Calculated properties

formula; symmetry; case; method; remark; result; experimental value
La2S3; Pnma; +1% biaxial strain in the (001) plane; LDA; -; mean atomic volume 23.8 Å3/atom; unstrained La2S3 (Pnma): volume 25.78 Å³/atom (diffraction)
BaMnSb2; #139; (001) biaxial strain, ε = +0.5%; HSE06; -; largest local spin magnetic moment μ_spin 4.324 μB; BaMnSb2 (I4/mmm): ordered moment 3.95 μB (for Mn, at 4 K, by neutron diffraction, on a single crystal)
Pb3S2Se; I4/mmm; +0.8% biaxial strain in the (001) plane; PBEsol; -; CBM effective mass 0.14 m₀; -
ZrNi6Si6; #191; -; r²SCAN; -; mean atomic volume 12.1 Å3/atom; -
Mn2P2S3Se3; #146; (0001) biaxial strain, ε = +0.5%; r2SCAN+rVV10; -; ε⊥ (normal to the (0001) plane) -0.234 %; -
La2O2Se (lanthanum oxyselenide); #164; -; LDA; doubtful; CBM effective mass 0.84 m₀; -
CuAu-ordered Ga0.5Al0.5N; -; (110) biaxial strain, ε = -1.5%; PBEsol; -; mean atomic volume 10.8 Å3/atom; -
Ti2NbCN2; Amm2; -; PBEsol; -; average DOS within approximately ±0.4 eV of the Fermi level 0.369 states/eV per atom; -
ordered GeS0.4Se0.6; #166; -; LDA; -; E_f -0.36 eV per atom; -
γ''-NbNi3; #139; -; PBEsol; -; "average DOS within approximately ±0.2 eV of the Fermi level 0.440 states/eV per atom; avg. Fermi velocity vF 3.854 10⁵ m/s"; -
ordered Sc0.5In0.5N; #156; -; r²SCAN; -; E_f -1.06 eV per atom; -
RuPt2Ni; #123; -1.2% [110] uniaxial strain; PET-OMAD-S (machine-learned potential); without LO-TO splitting; highest phonon wavenumber at q = 0 (without LO–TO splitting) 224 cm⁻¹; -
NaLaTi2O6 (sodium lanthanum titanate); #123; -; SevenNet-0 (machine-learned potential); -; "shear modulus (VRH average) 83.52 GPa; Young's modulus (Voigt–Reuss–Hill average) 215.8 GPa; elastic stiffness c11 302.1 GPa; elastic stiffness c12 94.47 GPa; elastic stiffness c13 117.6 GPa; elastic stiffness c33 295.0 GPa"; -
CuSnO2; #129; -; LDA; -; average DOS within approximately ±0.2 eV of the Fermi level 0.360 states/eV per atom; -
Pb2ZrGeN4; #8; -; GLLB-SC; -; CBM effective mass 0.58 m₀; -
Eu2CdB6O12; #148; -; PBE+U; -; mean atomic volume 12.0 Å3/atom; -
TaNb2B2; #127; (001) biaxial strain, ε = +1.5%; PET-OMAD-S (machine-learned potential); -; mean atomic volume 12.7 Å3/atom; -
MoTi3Si2Ge2; Pmm2; -; PET-OMAD-S (machine-learned potential); -; mean atomic volume 14.9 Å3/atom; -
ordered Ta0.5Nb0.5Ru; #99; (110) biaxial strain, ε∥ = +4.5%, ε⊥ = 0; r²SCAN; -; "average DOS within approximately ±0.4 eV of the Fermi level 0.719 states/eV per atom; energy relative to the unstrained structure 92.93 meV per atom; direction-averaged in-plane stress σip (positive for tension) 18.74 GPa"; -
ZnSnO3 (zinc metastannate); #160; (0001) biaxial strain, ε = +1.2%; rev-vdW-DF2; -; mean atomic volume 12.2 Å3/atom; -
BaCaZr2O6; #38; -; HSE03; -; theoretical lowest direct bandgap 5.062 eV; -
ordered MoS1.25Se0.75; #156; (0001) biaxial strain, ε = -1.2%; optB88-vdW; -; CBM effective mass 0.70 m₀; -
ordered Sr0.5Ca0.5O; #62; -; PET-OMat-S (machine-learned potential); -; lowest ω_opt(Γ) (< 0 if imaginary) -37.37 cm⁻¹; -
Sb2Te3 (antimony tritelluride); #166; (0001) biaxial strain, ε = -3%; PBE+D3(BJ); -; ε⊥ (normal to the (0001) plane) 3.220 %; -
Ta6AlGeC4; #187; -; r²SCAN; -; mean atomic volume 13.1 Å3/atom; -
Ta2CN; #59; -; PBE; -; "density ρ 14.59 g/cm³; mean nearest-neighbour distance 2.201 Å"; -
InGaSeTe; #160; -; PET-OMat-S (machine-learned potential); doubtful: it includes the strain energy of another functional's geometry; E_f -0.37 eV per atom; -
Zr3VC4; #221; (110) biaxial strain, ε∥ = +2%, ε⊥ = 0; PBEsol; -; "average DOS within approximately ±0.2 eV of the Fermi level 0.358 states/eV per atom; energy relative to the unstrained structure 16.54 meV per atom; direction-averaged in-plane stress σip (positive for tension) 10.97 GPa"; -
Ga3PAsSb; #156; (0001) biaxial strain, ε = -1.5%; LDA; doubtful; average DOS within approximately ±0.2 eV of the Fermi level 0.029 states/eV per atom; -
GaAlNSb; #25; -; HSE06; -; theoretical band gap 0.00 eV; -
Al2CS; #156; -; PBE+D3(BJ); doubtful; directionally averaged hole effective mass (harmonic mean) 0.535 m₀; -
Ta2I; C2/m; -; r2SCAN+SOC; doubtful: it includes the strain energy of another functional's geometry; E_f 0.51 eV per atom; -